{"compound": "Mg2InGa", "space_group": "F222", "method": "PBEsol", "volume [Å³/atom]": 20.7}
{"compound": "PtS9SeSn4", "space_group": "Cm", "method": "r2SCAN+D3(BJ)+SOC", "volume [Å³/atom]": 22.6}
{"compound": "O2Si", "space_group": "R32", "method": "non-SCC DFTB (tight binding)", "volume [Å³/atom]": 15.1, "experimental value": "O2Si (P3221): volume = 12.56 Å³/atom (diffraction)"}
{"compound": "CoNi4RuTa2", "space_group": "Cmmm", "method": "PBEsol", "volume [Å³/atom]": 12.3}
{"compound": "CoF6K2", "space_group": "Fm-3m", "method": "CHGNet 0.3.0 (machine-learned potential)", "volume [Å³/atom]": 15.8}
{"compound": "ilmenite-type GeMgO3", "method": "SCAN", "volume [Å³/atom]": 9.7, "experimental value": "volume = 9.67 Å³/atom (diffraction)"}
{"compound": "AgAl2NaSe4", "space_group": "I-4", "method": "LDA", "volume [Å³/atom]": 24.4}
{"compound": "Al2Cu2PtRu3", "space_group": "Fmmm", "method": "MACE-MPA-0 (machine-learned potential)", "volume [Å³/atom]": 13.3}